Computed values

| compound | space group | case | experimental value | method | remark | result |
|---|---|---|---|---|---|---|
| Ti3Hf2CN4 | C2/m | biaxially strained by +3% in the (100) plane | - | DFT-LDA | - | density of states within about 0.2 eV of the Fermi level 0.364 states/eV per atom; energy relative to the unstrained cell 35.09 meV/atom; mean in-plane stress, positive in tension 17.57 GPa |
| cuprite Cu2O | - | - | highest zone-centre phonon = 605 cm⁻¹ (cuprite, single crystal, infrared reflectance with Kramers-Kronig transformation) | revPBE | without LO-TO splitting | top optical phonon 588 cm-1 |
| InTe | P63/mmc | - | InTe (P63/mmc): band gap = 1.8 eV (film, 2 layers, scanning tunnelling spectroscopy) | HSE06@PBE | - | computed band gap 0.71 eV |
| Bi5SbSe6 | P3m1 | shear strain of +2.25% between the [1-100] and [0001] directions | - | DFT-LDA | - | energy relative to the unstrained cell 1.757 meV/atom; shear stress 0.903 GPa |
| BeGeAs2 | P3m1 | - | - | DFT (PBEsol) | - | energy of formation -0.09 eV/atom |
| InSc2AlN4 | P4/mmm | - | - | SevenNet-0 (machine-learned potential) | - | shear modulus (Hill average) 112.8 GPa; Young's modulus (Hill average) 284.6 GPa; elastic constant C11 337.6 GPa; elastic constant C12 140.2 GPa; elastic constant C13 127.9 GPa; elastic constant C33 328.1 GPa |
| AlGaIn2S6 | Cm | - | - | DFT (PBE) | - | mean electron mass 0.17 m_e |
| FeScCl6 | - | freestanding sheet, in-plane εxx = εyy = +1% | - | PW91 | - | net moment 0.62 μB/atom |
| NbTa2N3 | Cm | biaxially strained by -0.8% in the (001) plane | - | DFT (PBE) | - | volume 10.8 Å³/atom |
| NiPt2Ge2 | Amm2 | - | - | DFT (PBEsol) | - | density of states within about 0.2 eV of the Fermi level 0.421 states/eV per atom |
| CuCoC2 | Amm2 | - | - | DFT (PBE) | - | volume 8.7 Å³/atom |
| GaB5N4P2 | Amm2 | - | - | DFT-LDA | - | energy of formation -0.42 eV/atom |
| IrTaO4 | P21/c | 5 GPa | - | r2SCAN+D3(BJ)-ATM | doubtful | hole mass (harmonic mean over directions) 1.151 m_e |
| TaRbO3 | Amm2 | - | - | DFT (PBE) | without LO-TO splitting | top optical phonon 538 cm-1 |
| SrCaSn2O6 | I-42m | - | - | DFT (PBE) | - | energy of formation -2.17 eV/atom |
| ZnCoAsBr | R3m | biaxially strained by +2.4% in the (0001) plane | - | DFT (PBE) | - | density of states within about 0.2 eV of the Fermi level 0.420 states/eV per atom; mean Fermi velocity 3.780 10⁵ m/s |
| PbSnS2 | Pmn21 | - | PbSnS2 (Pnma): optical gap = 1.05 eV | HSE06 hybrid DFT | - | computed band gap 1.52 eV |
| ordered Ge0.5Si2.5N4 | Pm | -1% strain applied along the [100] axis | - | GFN1-xTB (tight binding) | - | hole mass (harmonic mean over directions) 1.853 m_e; energy relative to the unstrained cell 0.719 meV/atom; uniaxial stress, positive in tension -1.972 GPa |
| PdCoSi4 | R-3m | - | - | DFT (PBEsol) | - | energy of formation -0.42 eV/atom |
| Ta4OSe7 | P3m1 | - | - | PBE+D3(BJ) | - | volume 19.9 Å³/atom |
| MoHfCN | P3m1 | - | - | PET-OMat-S (machine-learned potential) | - | lowest optical phonon at the zone centre (negative if imaginary) 151.4 cm⁻¹ |
| In2GeSiO7 | Cm | - | - | DFT (PBE) | doubtful | hole mass (harmonic mean over directions) 2.388 m_e |
| BiAuTe2 | P3m1 | - | - | SevenNet-0 (machine-learned potential) | - | volume 37.6 Å³/atom |
| Sn2HfS4Se2 | - | freestanding sheet | - | DFT (PBE) | - | lattice constant a 3.729 Å; lattice constant b 19.55 Å; mean distance to the nearest neighbour 2.602 Å; height between the outermost atoms 3.205 Å; shortest distance from Se to its first shell of neighbours 2.689 Å; longest distance from Se to its first shell of neighbours 2.770 Å |